DFT results

Y6AsSb5 [C2/m], neutral Y-on-Sb antisite (site 2 of 3), 36-atom cell, from the pure elements by r2SCAN+SOC (remark: doubtful: it includes the strain energy of another functional's geometry) => formation energy 5.07 eV
AlGaPAs(11-20) surface [P3m1, trigonal], 5.9 Å thick film by DFT-PBEsol => ionization potential 5.51 eV
Nb4SeS [Imma] by HSE06+D3(BJ) => calculated band gap 0.00 eV
CoPt7 [Fm-3m] by WC => magnetic moment 0.46 μB/atom
MoW7N8 [P2, monoclinic], neutral tungsten vacancy (V_W) (site 3 of 4), supercell size: 32 atoms by DFT (r2SCAN) => density of states within about 0.4 eV of the Fermi level 0.427 states/eV per atom
YHBrI [P63mc, hexagonal], free-standing 2D crystal, 3-layer-thick film by HISS (remark: doubtful) => electron affinity 2.29 eV
Ba4AsSe2 [Cmcm, orthorhombic], aluminum substitutional on arsenic (Al_As), 16.7% Al-doped by r2SCAN+D3(BJ)-ATM+SOC => density of states within about 0.4 eV of the Fermi level 0.544 states/eV per atom
InAu2(100) surface [Cmc21, orthorhombic], 4.4 Å thick film by DFT-PBEsol (remark: doubtful: the cells may differ in a second way, such as a distortion that only some of them made, so their differences needn't come from the stated change) => work function 4.36 eV
SnV [P6/mmm, hexagonal] by hybrid DFT (HSE06) => calculated band gap 0.00 eV
Al2InAsSb2 [P1, triclinic], neutral antimony vacancy (V_Sb) (next to 1 Al and 3 In), 48-atom cell, chemical potentials of the pure elements by DFT (LDA) (remark: doubtful: it includes the strain energy of another functional's geometry) => formation energy 2.04 eV
elemental iron(0001) surface [R-3m, rhombohedral], 19.3 Å thick film by hybrid DFT (HSE06) (remark: doubtful: it includes the strain energy of another functional's geometry) => surface energy 2.82 J/m2 [experiment: Fe (δ, Im-3m): mean surface energy 2.22 J/m² (high temperature, printed temperature unit doubtful)]
TlYSSe(11-20) surface [P63mc, hexagonal], 6.0 Å thick film by DFT-PBEsol => ionization potential 4.34 eV
ULi4O5(110) surface [I4/m, tetragonal], 18.9 Å thick film by hybrid DFT (HSE06) => surface energy 0.48 J/m2
BaSb2P [C2/m, monoclinic] by PET-OMAD-S (machine-learned potential) => shear modulus (Hill average) 16.76 GPa, Young's modulus (Hill average) 43.27 GPa, highest zone-centre vibration of the computed cell 418.8 cm⁻¹, Poisson's ratio (Hill average) 0.291, longitudinal speed of sound in a polycrystal 3.212 km/s, transverse speed of sound in a polycrystal 1.745 km/s
Ni5Ta [C2/m, monoclinic] by hybrid DFT (HSE06) => density of states within about 0.2 eV of the Fermi level 0.424 states/eV per atom
orthorhombic perovskite strontium hafnium oxide [Pnma, orthorhombic], barium substitutional on strontium (Ba_Sr), 1 in every 8 substituted by DD-r2SCANH => calculated widest gap near the Fermi level 6.837 eV, calculated gap between filled and empty levels 6.837 eV [experiment: SrHfO3 (Pnma): band gap 6.1 eV (film, spectroscopic ellipsometry)]
In5ZnCa [P4/mmm, tetragonal], hafnium substitutional on calcium (Hf_Ca), 1 in every 4 substituted by DFT-PBEsol => substitution energy 1.46 eV
Co4RuNb [F-43m, cubic], zirconium substitutional on niobium (Zr_Nb), 1 in every 4 substituted by hybrid DFT (HSE06) (remark: doubtful: it includes the strain energy of another functional's geometry) => substitution energy -0.55 eV
InYMg [P31m, trigonal], manganese substitutional on magnesium (Mn_Mg), 1 in every 9 substituted by SOGGA (remark: doubtful: it includes the strain energy of another functional's geometry) => substitution energy 1.15 eV
CuMgCa [Pbcm, orthorhombic] by DFT (r2SCAN) => lowest optical phonon at the zone centre (negative if imaginary) 40.84 cm⁻¹
Au4KFrP2 [I-4m2, tetragonal], cadmium substitutional on gold (Cd_Au), 1 in every 16 substituted by DFT-PBEsol => substitution energy 1.05 eV
hcp Sn [P63/mmc], (0001) surface, 16.0 Å film by LDA+SOC => work function 4.46 eV [experiment: Sn (I41/amd): work function 4.35 eV]
ScZr4Cu [P4/mmm], (110) surface, 6.7 Å film by vdW-DF-cx (remark: doubtful: it includes the strain energy of another functional's geometry) => surface energy 1.87 J/m2
scrutinyite (plumbic oxide), iron substitutional on lead (Fe_Pb), 1 in every 8 substituted by DFT (r2SCAN) (remark: doubtful) => substitution energy -0.20 eV
TaCs2I6 [Fm-3m, cubic] by DFT (LDA) => density of states within about 0.2 eV of the Fermi level 1.023 states/eV per atom
AgBC4N4 [P-43m], Cr substituting for B, 1 in 4 by DFT (r2SCAN) => lattice constant a 5.848 Å, mean distance from the doped site to its 4 nearest neighbours 1.988 Å, change in volume per atom 5.530 %
Al3PdSr [I4mm, tetragonal] by MACE-MPA-0 (machine-learned potential) (remark: without LO-TO splitting) => highest zone-center phonon 262 cm-1
Bi3InTe4(100) surface [I4/mmm, tetragonal], 16.0 Å thick film by hybrid DFT (HSE06) (remark: doubtful: it includes the strain energy of another functional's geometry) => surface energy 0.16 J/m2
Mn2GeBr6 [C2/m, monoclinic] by r2SCAN+rVV10 => magnetic moment 1.11 μB/atom
Al4Pt3IrY2 [P-4m2, tetragonal], tantalum substitutional on yttrium (Ta_Y), 1 in every 8 substituted by DFT (r2SCAN) => substitution energy 3.42 eV
Hg2Cd2SeTe3 [Pmm2, orthorhombic], arsenic substitutional on tellurium (As_Te) (site 1 of 2), 1 in every 12 substituted by DFT (LDA) (remark: doubtful: it includes the strain energy of another functional's geometry) => substitution energy 0.80 eV
Ni3PtSc4(11-20) surface [R-3m, rhombohedral], 11.2 Å thick film by hybrid DFT (HSE06) => density of states within about 0.2 eV of the Fermi level 0.499 states/eV per atom